Computed values

Within r²SCAN+D3(BJ)-ATM, thortveitite (Sc2Si2O7) [C2/m] (+1.5% biaxial strain in the (100) plane) (remark: without LO-TO splitting) is found to have an ω_max(Γ) of 1163 cm^-1.
orthorhombic perovskite BiInO3 [Pna21] (+1.2% biaxial strain in the (001) plane) was studied in r2SCAN (remark: without LO-TO splitting), where its ω_max(Γ) equals 583 cm^-1.
Within PBEsol, RaPbSe2 [R-3m] (remark: without LO-TO splitting) is found to have an ω_max(Γ) of 138 cm^-1.
Within PBEsol+D3(BJ), F [Cmce] (at 2 GPa) (remark: without LO-TO splitting) is found to have an ω_max(Γ) of 919 cm^-1.
Within SOGGA, PtRuSc2 [P4/mmm] (+3% biaxial strain in the (100) plane, other dimensions held) (remark: without LO-TO splitting) is found to have an ω_max(Γ) of 309 cm^-1.
C3Ge4Sn5 [Cm] was studied in r2SCAN (remark: without LO-TO splitting), where its ω_max(Γ) equals 912 cm^-1.
Cu2HgS4Sn [I-42m] was studied in LDA (remark: without LO-TO splitting), where its ω_max(Γ) equals 351 cm^-1.
Within HSE06, Rb2KTlBr4 [P2/m] (remark: without LO-TO splitting) is found to have an ω_max(Γ) of 110 cm^-1.
Within r²SCAN+rVV10, Mo2S3Se3Ti [R3] (remark: without LO-TO splitting) is found to have an ω_max(Γ) of 400 cm^-1.
CrF5Li2O [Cm] was studied in PET-OMat-S (machine-learned potential) (remark: without LO-TO splitting), where its ω_max(Γ) equals 964 cm^-1.
Within PBEsol, In2RuZr6 [P-62m] (remark: without LO-TO splitting) is found to have an ω_max(Γ) of 201 cm^-1.
Sr2CN2F2 [P-3m1] was studied in r2SCAN (remark: without LO-TO splitting), where its ω_max(Γ) equals 2120 cm^-1.
GeO2 [P-3m1] was studied in rVV10 (remark: without LO-TO splitting), where its ω_max(Γ) equals 566 cm^-1. In the lab, GeO2 (rutile-type, P42/mnm) shows a highest zone-centre phonon of 873 cm⁻¹ (300 K, micro-Raman spectroscopy).
AuTi2V [Ama2] was studied in PET-OMAD-S (machine-learned potential) (remark: without LO-TO splitting), where its ω_max(Γ) equals 309 cm^-1.
Nb2O8SiSr [C2/m] was studied in SevenNet-0 (machine-learned potential) (remark: without LO-TO splitting), where its ω_max(Γ) equals 917 cm^-1.
AsBiCaO6 [P312] was studied in BEEF-vdW (remark: without LO-TO splitting), where its ω_max(Γ) equals 612 cm^-1.
Ba2HfO6Zr [Fm-3m] (-3% biaxial strain in the (001) plane, other dimensions held) was studied in MACE-MPA-0+D3(BJ) (machine-learned potential) (remark: without LO-TO splitting), where its ω_max(Γ) equals 872 cm^-1.
Within r²SCAN+D3(BJ), monoclinic As2Te3 (remark: without LO-TO splitting) is found to have an ω_max(Γ) of 204 cm^-1. As measured, it has a highest zone-centre phonon of 200 cm⁻¹ (alpha, monoclinic, powder, 300 K, Raman spectroscopy).
GeTa2W3 [R-3m] was studied in PBEsol (remark: without LO-TO splitting), where its ω_max(Γ) equals 353 cm^-1.
C3GeSi4 [P-43m] (at 6 GPa) was studied in r2SCAN (remark: without LO-TO splitting), where its ω_max(Γ) equals 688 cm^-1.
Within PBEsol, RbAgBr2 [P4/nmm] (on the lattice of CsAgBr2) (remark: without LO-TO splitting) is found to have an ω_max(Γ) of 160 cm^-1.
Cd2Pd3 [I4/mmm] was studied in PBEsol (remark: without LO-TO splitting), where its ω_max(Γ) equals 197 cm^-1.
Within GFN1-xTB (tight binding), ordered Sn0.5Si0.125Ge0.375 [Pmm2] (remark: without LO-TO splitting) is found to have an ω_max(Γ) of 300 cm^-1.
Within PET-OMat-S (machine-learned potential), CuNiSc [Imma] (remark: without LO-TO splitting) is found to have an ω_max(Γ) of 312 cm^-1.